compound & space group & case & theory & remark & result & lab value \\
\hline
AISe (AgInSe$_2$) & P4$_2$/m, tetragonal & +0.5% uniaxial strain along [100] & HLE17 & - & directional harmonic mean hole mass ⟨1/m$_h$*⟩⁻¹ 1.687 m_e & - \\
Cu$_3$AsSe$_4$ & Pm, monoclinic & - & DFT-r2SCAN & - & ΔE$_f$ -0.13 eV per atom & Cu3AsSe4 (I-42m): formation enthalpy -146.3 kJ/mol (powder, 298 K, EMF) \\
Li$_3$NpO$_4$ & Fmmm, orthorhombic & - & HISS & doubtful & theoretical bandgap 0.00 eV & - \\
Ti$_2$FeIr & P4/mmm, tetragonal & - & DFT-PBEsol & - & C$_{12}$ 130.9 GPa; C$_{13}$ 170.6 GPa; C$_{33}$ 316.5 GPa; C$_{44}$ 79.66 GPa; maximum local spin moment 0.930 Bohr magnetons; MAE per atom (> 0 for easy axis) 0.057 meV atom⁻¹ & - \\